SevenNet-0+D3(BJ) (machine-learned potential) run on cubic perovskite lead metagermanate, +1% uniaxial strain along [001] finished: cell volume per atom = 12 Å³/atom; vs measured: unstrained PbGeO3 (R-3): volume = 17.08 Å³/atom (293 K, diffraction)
PBE run on rock-salt lead(II) telluride [Fm3̄m, #225], -1.5% biaxial strain in the (110) plane (remark: without LO-TO splitting) finished: highest optical phonon frequency at Γ = 48 cm-1; vs measured: unstrained PbTe (Fm-3m): highest zone-centre phonon = 31.69 cm⁻¹ (300 K, zone-centre TO phonon)
LAK run on trigonal Mo₃Nb₃Al₂C₄ [P3̄m1, #164], -1% uniaxial strain along [11-20] finished: cell volume per atom = 13 Å³/atom
PBE run on cubic Pb₂FeNbO₆ [Fm3̄m, #225], at 5 GPa finished: net magnetic moment μ = 0.5 μ_B/atom
PBEsol run on monoclinic PtNi₄Zn₅ [C2/m, #12], +3% uniaxial strain along [100], other dimensions held finished: E_strained − E_unstrained = 8.009 meV per atom, longitudinal stress in uniaxial tension (+) or compression (−) = 7.109 GPa
PBE run on D022 VPt₃ [I4/mmm, #139], on the lattice of VAl3 finished: ωp ∥ c = 4.367 eV, direction-averaged ρλ = 9.352 10⁻¹⁶ Ω m², basal-plane ρλ = 8.430 10⁻¹⁶ Ω m², ρ × λ parallel to the c axis = 11.97 10⁻¹⁶ Ω m²
PBE+D3(BJ) run on alpha-stannous oxide [P4/nmm, #129], +1.5% biaxial strain in the (001) plane finished: cell volume per atom = 18 Å³/atom; vs measured: unstrained SnO (P4/nmm): volume = 17.48 Å³/atom (diffraction)
MACE-MPA-0 (machine-learned potential) run on triclinic Mg₃GeZn₂O₆ [P1, #1] finished: incompressibility = 93 GPa
PBEsol run on Ta2TiSi6 [C222], -1% uniaxial strain along [010] finished: lattice constant a = 4.736 Å, lattice constant b = 8.137 Å, unit-cell parameter c = 6.562 Å, crystallographic density Dx = 7.595 g/cm³, mean nearest-neighbor separation = 2.554 Å, distance from tantalum to the closest atom in its first coordination shell = 2.600 Å
LAK run on Mg2Cd2I5Cl3, sheet, +4% biaxial strain in its plane finished: electron affinity (EA) = 3.6 eV
PBE run on hexagonal LaCrGe₃ [P6₃/mmc, #194], -1.5% uniaxial strain along [11-20] finished: cell volume per atom = 19 Å³/atom; vs measured: unstrained LaCrGe3 (P63/mmc): volume = 19.20 Å³/atom (295 K, diffraction)
PBE run on monoclinic AgCu₅I₆ [Pm, #6], -0.75% uniaxial strain along [010] finished: longest I–X distance (X = first-shell neighbor) = 2.827 Å, mean lateral strain ε_lat = 0.244 %
PBE run on tetragonal InAgSi₂O₆ [I4̄2m, #121], at 8 GPa finished: calculated minimum vertical band gap = 1.318 eV
PBE run on trigonal Hf₃Zr₃Al₆C₁₀ [P3m1, #156], at 5 GPa finished: N(E) within ~0.4 eV of EF = 0.088 states/eV per atom
PBE run on hexagonal Li₉Sn₄ [P6₃/mmc, #194] finished: formation enthalpy = -0.4 eV per atom
PET-OMat-S (machine-learned potential) run on tetragonal ordered Ta₀.₅Nb₀.₅C [P4/mmm, #123], +1.5% uniaxial strain along [110], other dimensions held finished: wavenumber of the lowest-lying optical phonon at the Brillouin zone centre (negative if imaginary) = 157.2 cm-1